Calculated properties

| Compound | Space group | System | Method | Remark | Result | measured |
|---|---|---|---|---|---|---|
| monoclinic Cd3HgTe6Zn2 | Pm | neutral Te vacancy (next to 2 Cd, 1 Hg and 1 Zn), cell size N_atoms = 24 | DD-r2SCANH | - | calculated largest gap near E_F 1.587 eV; calculated E_LUMO − E_HOMO 1.587 eV | - |
| triclinic As6Ga3In4P | P1 | - | hybrid DFT (HSE06) | - | calculated largest gap near E_F 0.792 eV; calculated E_LUMO − E_HOMO 0.792 eV | - |
| trigonal Se6Sn2Zr | P-3m1 | - | rVV10 | - | calculated largest gap near E_F 0.217 eV; calculated E_LUMO − E_HOMO 0.217 eV | - |
| scheelite-type BaMoO4 | I41/a | - | RS-DDH | - | calculated largest gap near E_F 6.717 eV; calculated E_LUMO − E_HOMO 6.717 eV | band gap 4.43 eV (Urbach fit of absorption edge) |
| Mg2ScSbO6 | R3 | - | DFT (LDA) | - | calculated largest gap near E_F 3.741 eV; calculated E_LUMO − E_HOMO 3.741 eV | - |
| rhombohedral C2CdFeO6 | R-3 | - | MN15-L | - | calculated largest gap near E_F 2.669 eV; calculated E_LUMO − E_HOMO 0.541 eV | - |
| cubic Ba2HfO6Zr | Fm-3m | Sr replacing Ba, sublattice concentration 1/8 | WC | - | calculated largest gap near E_F 3.239 eV; calculated E_LUMO − E_HOMO 3.239 eV | - |
| 2H-CuO2Y | P63/mmc | P replacing Cu, sublattice concentration 1/8 | DFT (LDA) | doubtful | calculated largest gap near E_F 0.688 eV | undoped CuO2Y (phase not stated): optical gap 3.5 eV |
| orthorhombic O2Si | P212121 | Sn replacing Si (site 1 of 2), doped with 12.5% tin | DFT (r2SCAN) | - | calculated largest gap near E_F 4.821 eV; calculated E_LUMO − E_HOMO 4.821 eV | undoped O2Si (phase not stated): band gap 9.0 eV (indirect) |
| In2PbBr6 | R3 | - | vdW-DF3-opt2 | - | calculated largest gap near E_F 1.857 eV; calculated E_LUMO − E_HOMO 1.857 eV | - |
| chalcopyrite As2SnZn | I-42d | Ti replacing Sn, doped with 25% titanium | DFT-PBEsol | - | calculated largest gap near E_F 0.461 eV; calculated E_LUMO − E_HOMO 0.461 eV | undoped As2SnZn (I-42d): band gap 0.7 eV (polycrystal, thermal gap from Arrhenius slope of high-temperature conductivity) |
| rhombohedral H4La2Te | R-3m | neutral Te vacancy, cell size N_atoms = 49 | optB88-vdW | - | calculated largest gap near E_F 1.498 eV; calculated E_LUMO − E_HOMO 0.426 eV | - |
| LaTaO4 | Cmc21 | - | hybrid DFT (HSE06) | - | calculated largest gap near E_F 5.053 eV; calculated E_LUMO − E_HOMO 5.053 eV | - |
| tetragonal Al2Ru | I4/mmm | Hg replacing Al, doped with 10% mercury | hybrid DFT (HSE06) | - | calculated largest gap near E_F 0.291 eV; calculated E_LUMO − E_HOMO 0.000 eV | undoped Al2Ru (Fddd): band gap 0.3 eV (polycrystal, 95% dense, Arrhenius fit of resistivity above 500 K) |
| monoclinic BaMgS4Si | P21/m | Rb replacing Ba, sublattice concentration 1/4 | hybrid DFT (HSE06) | - | calculated largest gap near E_F 3.333 eV; calculated E_LUMO − E_HOMO 0.000 eV | - |
| cubic Hg15MnS16 | I-43m | - | hybrid DFT (HSE06) | - | calculated largest gap near E_F 0.444 eV; calculated E_LUMO − E_HOMO 0.444 eV; highest spin magnetic moment among all atomic sites 4.439 μ_B | - |
| InGa3TeSe3 | P1 | Al substituting for Ga (next to 1 Ga, 2 Se and 1 Te), 1 in 12 | HSE06+D3(BJ) | - | calculated largest gap near E_F 1.267 eV; calculated E_LUMO − E_HOMO 1.267 eV | - |
| Hf2PtSe4Te2 | - | neutral Te vacancy (next to 3 Hf) in a sheet, cell size N_atoms = 27 | DFT-PBEsol | - | calculated largest gap near E_F 0.395 eV; calculated E_LUMO − E_HOMO 0.395 eV | - |
| YVO4 | I41/amd | - | hybrid DFT (HSE06) | - | calculated largest gap near E_F 4.448 eV; calculated E_LUMO − E_HOMO 4.448 eV | band gap 3.7 eV (host lattice of activated phosphor) |
| tetragonal AlCl4Cu | I-4 | - | hybrid DFT (HSE06) | - | calculated largest gap near E_F 4.633 eV; calculated E_LUMO − E_HOMO 4.633 eV | AlCl4Cu (P-42c): optical gap 4.3 eV (powder, diffuse reflectance edge) |
| NaLaSe2 | R-3m | - | r2SCAN+rVV10 | - | calculated largest gap near E_F 2.442 eV; calculated E_LUMO − E_HOMO 2.442 eV | - |
| monoclinic Ag2SiTe3 | P21/c | - | RS-DDH | - | calculated largest gap near E_F 0.803 eV; calculated E_LUMO − E_HOMO 0.803 eV | - |
| layered LiNbO2 | - | Se replacing O, doped with 6.25% selenium | DD-r2SCANH+SOC | - | calculated largest gap near E_F 2.156 eV; calculated E_LUMO − E_HOMO 2.156 eV | - |
| tetragonal Cl5Cs2OTa | I4mm | neutral Cl vacancy (site 2 of 2), cell size N_atoms = 36 | DFT-PBEsol | - | calculated largest gap near E_F 2.914 eV; calculated E_LUMO − E_HOMO 0.000 eV | - |
| kesterite Cu2GeS4Zn | - | - | r2SCAN+D3(BJ) | - | calculated largest gap near E_F 1.092 eV; calculated E_LUMO − E_HOMO 1.092 eV | band gap 2.11 eV (10 K, optical transmission) |
| 4H-CSi | - | Se replacing Si (site 2 of 2), sublattice concentration 1/16 | mBJ | - | calculated largest gap near E_F 1.354 eV; calculated E_LUMO − E_HOMO 0.000 eV | undoped CSi (4H, P63mc): band gap 3.26 eV (300 K) |
| cubic AgBC4N4 | P-43m | Te replacing B, sublattice concentration 1/4 | DFT (r2SCAN) | doubtful: the cell isn't fully relaxed | calculated largest gap near E_F 2.164 eV; calculated E_LUMO − E_HOMO 0.900 eV | - |
| Zn7S6Te | Cm | - | DFT (r2SCAN) | - | calculated largest gap near E_F 1.585 eV; calculated E_LUMO − E_HOMO 1.585 eV | - |
| monoclinic La2LiO6Ru | C2/m | Mn replacing Ru, sublattice concentration 1/4 | hybrid DFT (HSE06) | not the ground state | calculated largest gap near E_F 0.797 eV; calculated E_LUMO − E_HOMO 0.255 eV; cell spin magnetic moment 11 μ_B; highest spin magnetic moment among all atomic sites 2.723 μ_B | - |
| orthorhombic Al3AsP2 | Cmc21 | Sn replacing Al (site 2 of 3), sublattice concentration 1/36 | r2SCAN+rVV10 | - | calculated largest gap near E_F 1.866 eV; calculated E_LUMO − E_HOMO 0.000 eV | - |
| tetragonal As3Cd2CsMg2 | P-4m2 | - | hybrid DFT (HSE06) | - | calculated largest gap near E_F 1.452 eV; calculated E_LUMO − E_HOMO 1.452 eV | - |
| In4Al3AsSb6 | P1 | neutral As-on-In antisite (site 3 of 4), 28-atom cell | hybrid DFT (HSE06) | - | calculated largest gap near E_F 0.592 eV; calculated E_LUMO − E_HOMO 0.592 eV | - |